Calculated properties

[rVV10] CdSnSe₂Te (space group R3m, #160): density of states within about 0.2 eV of the Fermi level = 0.465 states/eV per atom
[MEAM (force field)] Co3Fe2Ni (space group Pmm2): bulk modulus = 201 GPa
[r²SCAN] Ag2CrSnO5 (space group P1): magnetic moment = 0.2 μB per atom
[HSE06@PBE] Mg2SnGeO6 (space group R3), +1% biaxial strain in the (0001) plane: calculated smallest direct gap = 4.512 eV
[revTPSS] SrCaTiSnO6 (space group P4mm) (remark: doubtful): electron effective mass = 0.66 electron masses
[PET-OMAD-S (machine-learned potential)] In2B4NSb5 (space group P3m1) (remark: without LO-TO splitting): highest zone-center phonon = 996 cm⁻¹
[PBEsol] delta-vanadium mononitride: volume = 8 Å³ per atom; vs experimental value: volume 8.79 Å³/atom (diffraction)
[PBEsol] Nb₃WO₈ (space group Immm, #71): density of states within about 0.4 eV of the Fermi level = 0.456 states/eV per atom